Computed values

* Zn3Ta2O8 (zinc tantalum oxide) [No. 15]: GGA-PBEsol calculated maximum gap around the Fermi energy 3.581 eV, calculated energy of the lowest unoccupied state relative to the highest occupied state 3.581 eV [experiment: band gap = 4.5 eV (powder, UV-Vis diffuse reflectance)]
* Cs2V5O13 (cesium vanadium oxide) [No. 107]: SOGGA11 calculated maximum gap around the Fermi energy 2.209 eV, calculated energy of the lowest unoccupied state relative to the highest occupied state 0.039 eV
* MnCu2SiSe4 [No. 121], neutral Li interstitial, supercell of 32 atoms: HSE06 (remark: doubtful: the moment doesn't fit the electron count, so bands are partly filled on this k-mesh) calculated maximum gap around the Fermi energy 1.462 eV, calculated energy of the lowest unoccupied state relative to the highest occupied state 0.000 eV, M_tot per cell 19.25 Bohr magnetons, max. atomic spin moment ms 4.432 Bohr magnetons
* HgB2SnO6 [No. 148], neutral O monovacancy, supercell of 40 atoms: HSE06 calculated maximum gap around the Fermi energy 2.708 eV, calculated energy of the lowest unoccupied state relative to the highest occupied state 2.708 eV